Calculated properties

nickel(II) sulfide (NiS) (P63/mmc) by PET-OMat-S (machine-learned potential) => mean atomic volume 15 Å³ per atom; vs observed: NiS (R3m): volume = 14.02 Å³/atom (diffraction)
CaCuO2 (P4/mmm) by AM05 => mean atomic volume 12 Å³ per atom
PbSnHgS3 (I4mm) by PET-OMAD-S (machine-learned potential) => mean atomic volume 23 Å³ per atom
ZrS (P4/nmm), -1.5% biaxial strain in the (001) plane by rev-vdW-DF2 => mean atomic volume 18 Å³ per atom; vs observed: unstrained ZrS (P4/nmm): volume = 19.88 Å³/atom (diffraction)
Sr2RuNbO6 (I4/m), -1% biaxial strain in the (001) plane by DFT-PBE => mean atomic volume 13 Å³ per atom
SrPbTiSnO6 (I-4m2) by MACE-MPA-0 (machine-learned potential) => mean atomic volume 13 Å³ per atom
MgLa2O4 (I4/mmm), +0.8% biaxial strain in the (001) plane by DFT-r2SCAN => mean atomic volume 14 Å³ per atom
NbZrTi2Si4 (Pmmm) by DFT-PBEsol => mean atomic volume 15 Å³ per atom
magnesium oxide (MgO) by PW91 => mean atomic volume 10 Å³ per atom; vs observed: volume = 9.28 Å³/atom (77 K, diffraction)
La3FeAl2O9 (P4/mmm), -2.4% biaxial strain in the (001) plane by DFT-PBEsol => mean atomic volume 11 Å³ per atom
rutile-type ruthenium dioxide, at 4.5 GPa by DFT-r2SCAN => mean atomic volume 10 Å³ per atom; vs observed: RuO2 (P42/mnm) at ambient pressure: volume = 10.45 Å³/atom (diffraction)
Cd4S3Se (P3m1), at 4 GPa by DFT-PBE => mean atomic volume 25 Å³ per atom